Simulation summary

Within HISS, Co substituting for Ir in Ti6IrPd in Pm-3 (1 in 4) is found to have a density of electronic states g(E) within roughly 0.4 eV on either side of the Fermi level of 0.852 states/eV per atom.
Within BLYP, Au substituting for Zn (5-fold site) in CaPdZn2Ge in C2, No. 5 (substitution level 1/10) (remark: doubtful: it includes the strain energy of another functional's geometry) is found to have an energy of substitution of -0.14 eV.
Within DFT (r2SCAN), Ba4AgIn in P4/mmm, No. 123 is found to have an a of 4.205 Å, a lattice constant c of 15.76 Å, a D_calc of 4.601 g/cc, an average nearest-neighbor distance of 3.579 Å and a shortest nearest-neighbor distance of 3.542 Å.
The neutral O vacancy in FrBe2BO3F2 in R32, No. 155 (36-atom supercell, elemental reference states) was studied in BEEF-vdW (remark: doubtful: it includes the strain energy of another functional's geometry), where its formation energy E_f equals 6.87 eV.
Within DFT (PBEsol), the (010) face of LaPdGa2Si in Imm2, No. 44 (slab thickness = 12.6 Å) is found to have an E_vac − E_F of 3.86 eV.
Na substituting for Ca in CaLa2Se4 in P2/m, No. 10 (substitution level 1/4) was studied in DFT (r2SCAN), where its calculated maximum gap around the Fermi energy equals 1.824 eV and its calculated HOMO-LUMO gap equals 0.000 eV.
Within DFT (PBEsol), the (110) face of FeCo6Ni2 in Immm, No. 71 (slab thickness = 9.3 Å) is found to have a surface energy γ of 3.01 J/m².
Within DFT (r2SCAN), the (001) surface of Nb2V2C3 in C2/m (5.0 Å film) is found to have an average nearest-neighbor distance of 2.025 Å, a separation of the film's two opposite outermost atomic planes of 3.240 Å and a shortest nearest-neighbor distance of 1.926 Å.
The (110) surface of Hf2ZrTaSi2 in Fmm2 (6.7 Å film) was studied in DFT (r2SCAN), where its E_vac − E_F equals 3.45 eV.
Within DFT (r2SCAN), a (110) thin film of Ti4FeNi (ca. 8 Å thick, outermost iron exchanged for copper) is found to have an E_vac − E_F of 4.15 eV.
The neutral Au vacancy (next to 8 Au, 1 Hf and 3 In) in HfAu6In in C2/m, No. 12 (periodic cell with 32 atoms) was studied in hybrid DFT (HSE06), where its density of electronic states g(E) within roughly 0.4 eV on either side of the Fermi level equals 0.214 states/eV per atom.
Within MACE-MPA-0 (machine-learned potential), neutral Au on the Zn site (site 3 of 3) in Ba2PdAu3Zn4 in P-4m2, No. 115 (30-atom supercell, elemental reference states) is found to have a formation energy E_f of 0.04 eV.
The (010) surface of Al2NP in Cm (6.9 Å film) was studied in hybrid DFT (HSE06), where its IP equals 5.96 eV.
Neutral Se on the Pt site (site 3 of 5) in Pt5Se9Te in P3m1, No. 156 (60-atom supercell, elemental reference states) was studied in MS-B86bl (remark: doubtful: it includes the strain energy of another functional's geometry), where its formation energy E_f equals 2.07 eV.
The (110) face of Pb5SSe2Te2 in I4mm, No. 107 (slab thickness = 8.8 Å) was studied in HISS, where its IP equals 5.11 eV.
Within HISS, the (100) face of Sc4FeCo3 in I4/mmm, No. 139 (slab thickness = 10.8 Å) is found to have a magnetic moment of 0.30 μ_B/atom.
Within hybrid DFT (HSE06), the neutral Ga vacancy (next to 3 P and 1 Sb) in Ga5P4Sb in I-4, No. 82 (30-atom supercell, elemental reference states) (remark: doubtful: it includes the strain energy of another functional's geometry) is found to have a formation energy E_f of 4.24 eV.
Within DFT (PBEsol), the neutral K vacancy in KNa2Ag3P2 in R-3m, No. 166 (periodic cell with 32 atoms) is found to have a calculated maximum gap around the Fermi energy of 0.616 eV and a calculated HOMO-LUMO gap of 0.000 eV.
Al2SiSe in I-42d, No. 122 was studied in DFT-LDA, where its elastic Debye temperature θ_D equals 389.0 K.
Within DFT (r2SCAN), Pd substituting for Ni in LaNiO2 in P4/mmm, No. 123 (substitution level 1/8) is found to have an a of 3.981 Å, a lattice constant c of 3.354 Å, a mean distance between the dopant and its 4 nearest neighbours of 2.076 Å and a lattice volume change on a per-atom basis of 1.149 %.
Within r²SCAN+rVV10, a 2D slab of SnPS3 in R-3, No. 148 (3L) is found to have a conduction band minimum below the vacuum level of 4.10 eV.
Within PET-OMAD-S (machine-learned potential), Ca2Cd2P3 in C2/m, No. 12 is found to have a bulk modulus B of 58 GPa.
Pb4S3Se in P2_1/m, No. 11 was studied in MS0 (remark: doubtful), where its electron effective mass equals 0.16 m0.
Within vdW-DF-cx, the (100) face of Al6PAs5 in C2, No. 5 (slab thickness = 6.0 Å) (remark: doubtful: it includes the strain energy of another functional's geometry) is found to have a surface energy γ of 1.00 J/m².
Within r²SCAN+rVV10, a neutral Cl interstitial in Cs4ClI3 in Cmmm (32-atom cell) is found to have a net spin magnetic moment per cell of 1 μ_B and a maximum site-projected spin moment of 0.412 μ_B.
Within r²SCAN-L, Br substituting for Se (site 1 of 3) in Nb2W2S5Se3 in P1 (1 in 6) (remark: doubtful: it includes the strain energy of another functional's geometry) is found to have an energy of substitution of 0.86 eV.
Within vdW-DF3-opt2, Sr2Pb4TeSe5 in C2/m, No. 12 (remark: doubtful: it includes the strain energy of another functional's geometry) is found to have a ΔE_mix vs. P-3m1 SrPb2Te3 and P-3m1 SrPb2Se3 of -3.000 meV per atom.
Within DFT (r2SCAN), Ta2SnO6 in C2/m, No. 12 is found to have a volume per atom of 14.5 Å³/atom. Experiment gives Ta2SnO6 (Cc) a volume of 12.85 Å³/atom (diffraction).
Hf substituting for Ba (site 1 of 2) in barium titanate in C222_1, No. 20 (substitution level 1/6) was studied in hybrid DFT (HSE06) (remark: doubtful: the cell isn't fully relaxed), where its calculated maximum gap around the Fermi energy equals 2.712 eV and its calculated HOMO-LUMO gap equals 1.111 eV. Experiment gives undoped BaTiO3 (tetragonal, P4mm) a band gap of 3.3 eV.
Within hybrid DFT (HSE06), Sr substituting for Y (next to 6 Ag and 4 Au) in Y2AuAg3 in P4mm, No. 99 (substitution level 1/8) is found to have an energy of substitution of 1.10 eV.
Zr substituting for Y in Ba2YPdO6 in Fm-3m, No. 225 (substitution level 1/4) was studied in hybrid DFT (HSE06) (remark: doubtful: the cells may be in different spin or electronic states, so their differences needn't come from the stated change), where its energy of substitution equals -3.18 eV.
Zn substituting for Mg (site 5 of 5) in Mg5In in C2 (1 in 50) was studied in TM (remark: doubtful: it includes the strain energy of another functional's geometry), where its energy of substitution equals 0.25 eV.